Calculations on triclinic VNb₄Rb₅O₁₅ (space group P1, no. 1) with r2SCAN+rVV10 yield a compression modulus of 52 GPa. Calculations on cubic CaSrCs₂Br₆ (space group Fm3̄m, no. 225) with r2SCAN+rVV10 yield an enthalpy of formation of -2.26 eV/atom. With r2SCAN, we obtain for tetragonal Cd₂Au₄Sr (space group I4/mmm, no. 139) an enthalpy of formation of -0.51 eV/atom. Calculations on orthorhombic TiCoNa₂O₄ (space group Imma, no. 74) with r2SCAN yield a magnetic moment per atom of 0.00 Bohr magnetons per atom. With r2SCAN+rVV10, we obtain for tetragonal LuOSeH (space group P4/nmm, no. 129) an enthalpy of formation of -2.10 eV/atom. Calculations on hexagonal nickel(II) carbonate (space group P6₃22, no. 182) with r2SCAN+U yield a max. atomic moment of 1.74 μ_B, a saturation magnetic polarisation J_s of 0.50 T and an energy by which FM order is favored over the best competing order of 0.8 meV per magnetic atom. In experiments on NiCO3 (R-3c), the ordered moment is 1.9 μB (for Ni, at 4.5 K, by neutron diffraction, on a powder). With r2SCAN, we obtain for tetragonal Be₃VTi (space group P4/mmm, no. 123) an enthalpy of formation of -0.09 eV/atom. Calculations on hexagonal TaPa₃Sb₅ (space group P6₃/mcm, no. 193) with r2SCAN+rVV10 yield a density of 11.08 g cm⁻³, a decomposition energy (negative if stable) of 22 meV/atom, an E_coh of 5.32 eV/atom and a total density of states (TDOS) at E_F of 0.70 per eV per atom. With r2SCAN, we obtain for rhombohedral thallium niobate (space group R3̄, no. 148) an enthalpy of formation of -2.33 eV/atom. Calculations on monoclinic Ta₃NaBS₄ (space group Pm, no. 6) with r2SCAN yield a calculated bandgap of 0.00 eV. With r2SCAN+U+rVV10, we obtain for monoclinic WNbCl₆ (space group C2, no. 5) a max. atomic moment of 1.54 μ_B and a saturation magnetic polarisation J_s of 0.00 T. Calculations on orthorhombic MnClF (space group Pmmn, no. 59) with r2SCAN+rVV10 yield a density of 3.26 g cm⁻³ and an E_coh of 4.12 eV/atom.